Experimentally, V2MgO4 (Fd-3m) has a volume of 10.66 Å³/atom (diffraction). Within DFT-r2SCAN, V2MgO4 in I4_1/amd is found to have a volume of 10.6 Å³/atom.

Within r2SCAN+U, the (110) surface of Mn3Ga2Si3O12 in Ia-3d is found to have an ionization energy of 5.18 eV.

ZrAsS in Immm was studied in r2SCAN+rVV10, where its bulk modulus equals 111 GPa.

Within DFT-r2SCAN, GaCu4Ni15 in P4/mmm is found to have a net magnetic moment of 0.40 μB/atom.